DFT results

Q: What does DFT-PBEsol give for TaSi (space group Cmmm)?
A: The N(E) within ~0.2 eV of EF is 0.411 states/eV per atom and the average Fermi velocity is 8.331 10⁵ m/s.

Q: What does PET-OMat-S+D3(BJ) (machine-learned potential) give for Bi2Te3 (space group R-3m) (-1.5% biaxial strain in the (0001) plane)?
A: The atomic volume is 33.5 Å^3/atom.
Experiment gives unstrained Bi2Te3 (R-3m) a volume of 33.95 Å³/atom (diffraction).

Task: estimate the DFT (LDA) result for MnPdNi2 (space group P4mm).
Answer: N(E) within ~0.2 eV of EF 1.254 states/eV per atom, spin polarization P close to the Fermi level -60.37 % and highest spin moment of any atom 3.717 Bohr magnetons

Task: estimate the SevenNet-l3i5 (machine-learned potential) result for CuMgO2 (space group Cm).
Answer: Voigt–Reuss–Hill shear modulus 20.50 GPa, Hill-averaged Young's modulus 57.65 GPa, VRH Poisson's ratio 0.406, longitudinal acoustic velocity (polycrystalline average) 5.570 km/s, isotropic aggregate VS 2.212 km/s and Debye temperature from elastic constants 327.0 K

Q: What does rVV10 give for Y2Ge2Te5 (space group P-3m1)?
A: The atomic volume is 32.2 Å^3/atom.

Q: What does DFT-PBEsol give for SnSiO4 (space group Cmmm) (+1% biaxial strain in the (001) plane)?
A: The unit-cell parameter a is 6.338 angstrom, the length of lattice vector b is 6.501 angstrom, the unit-cell edge length c is 2.937 angstrom, the theoretical density is 5.784 g/cm^3, the avg. NN distance rNN is 1.848 angstrom and the minimum first-shell distance around Si is 1.780 angstrom.

Task: estimate the DFT (r2SCAN) result for SnSiC2 (space group P-6m2).
Answer: me* 0.34 m₀

Q: What does HSEsol give for Mn2Sb2Te5 (space group P-3m1) (spins alternating (10-11) planes)?
A: The theoretical direct gap Eg,dir is 0.711 eV and the highest spin moment of any atom is 4.426 Bohr magnetons.

Q: What does DFT-PBE give for rutile GeO2 (space group P42/mnm)?
A: The atomic volume is 9.6 Å^3/atom.
In experiments on GeO2 (P42/mnm), the volume is 9.22 Å³/atom (diffraction).

Q: What does DFT (LDA) give for LuBiTi2O6 (space group P4/mmm) (remark: without LO-TO splitting)?
A: The highest-frequency Γ mode without LO–TO splitting is 759 cm⁻¹.

Q: What does DFT-PBE give for NbScC2 (space group R-3m) (ε_biax = -0.5% in the (0001) plane)?
A: The lattice strain Δd/d0 of the (0001) planes is 0.292 %.

Q: What does DFT-PBE give for rock-salt VC (space group Fm-3m)?
A: The N(E) within ~0.2 eV of EF is 0.565 states/eV per atom and the average Fermi velocity is 4.665 10⁵ m/s.

Q: What does DFT-PBEsol give for Ni3CoFe2Mn2 (space group P4mm) (under 20 GPa pressure)?
A: The atomic volume is 9.7 Å^3/atom.

Q: What does DFT (LDA) give for SnGe3SeTe3 (space group Cm) (ε_biax = -1% in the (001) plane) (remark: doubtful: the gap is so narrow that the bands may be crossed or inverted)?
A: The theoretical VBM–CBM gap is 0.10 eV.

Q: What does GFN1-xTB (tight binding) give for SiGe (space group P-3m1) (ε_biax = +1.6% in the (11-20) plane)?
A: The lowest optical phonon frequency at Γ (imaginary shown as negative) is 71.27 cm⁻¹.

Q: What does rev-vdW-DF2 give for Zr2Si3C4Ge (space group R3m)?
A: The atomic volume is 13.8 Å^3/atom.

Q: What does DFT-PBE give for Zn5MgO6 (space group P31m)?
A: The atomic volume is 12.4 Å^3/atom.

Task: estimate the GW (G0W0@PBE) result for carbon (C) (space group Fd-3m) (shear strain of +3.6% between the [110] and [001] directions).
Answer: theoretical VBM–CBM gap 5.33 eV
When unstrained C (diamond, Fd-3m) is measured, the band gap is 5.47 eV.

Task: estimate the HSE06@PBE result for K5NaS3 (space group P-62m).
Answer: theoretical VBM–CBM gap 2.34 eV

Q: What does vdW-DF-cx give for InScO3 (space group P3m1)?
A: The theoretical VBM–CBM gap is 2.14 eV.

Q: What does DFT-PBE give for Co3PtSi4 (space group R3)?
A: The theoretical density is 8.508 g/cm^3, the avg. NN distance rNN is 2.364 angstrom, the unit-cell parameter a is 6.413 angstrom, the unit-cell edge length c is 7.959 angstrom and the Pt-site bond length averaged over the 13 nearest neighbours is 2.638 angstrom.

Q: What does DFT (r2SCAN) give for Ba2ScNbO6 (space group Amm2)?
A: The theoretical direct gap Eg,dir is 2.050 eV.

Q: What does DFT-PBEsol give for a sheet of AlIn4GaTe3Se3 (-1.5% biaxial strain in its plane)?
A: The hole conductivity effective mass (directional harmonic mean) is 0.256 m₀, the strain energy is 4.215 meV per atom and the mean normal membrane stress (tension positive) is -1.137 N/m.

Q: What does DFT (r2SCAN) give for cubic rhenium(VI) oxide (initially R-3c)?
A: The theoretical VBM–CBM gap is 0.00 eV.
Experiment gives it a band gap of 0 eV (metallic, no gap).